First-principles data

1. SrTa$_2$Si$_4$O$_{14}$ (space group Cm, No. 8): r2SCAN V/N 14 Å³/atom
2. Li2IrSi3 (space group P63/mmc): r2SCAN+rVV10 V/N 14 Å³/atom
3. YBi$_7$Au$_8$O$_{24}$ (space group Pm, No. 6): r2SCAN V/N 15 Å³/atom
4. Os$_2$Ir$_3$ (space group R$\bar{3}$m, No. 166): r2SCAN V/N 14 Å³/atom
5. ErCoGa (space group Pnma, No. 62): r2SCAN V/N 18 Å³/atom; vs measured: volume 17.64 Å³/atom (diffraction)
6. lead niobate (PbNb$_2$O$_6$) (space group Pbcn, No. 60): PBEsol V/N 13 Å³/atom; vs measured: PbNb2O6 (R3m): volume 13.62 Å³/atom (diffraction)
7. trifluorosulfonium tetrafluoroborate ((SF$_3$)(BF$_4$)) (space group Cmc2$_1$, No. 36): HSE06+D3 V/N 16 Å³/atom; vs measured: (SF3)(BF4) (Pnma): volume 13.77 Å³/atom (diffraction)
8. Rb$_2$CuScCl$_6$ (space group Fm$\bar{3}$m, No. 225): r2SCAN+U+rVV10 V/N 25 Å³/atom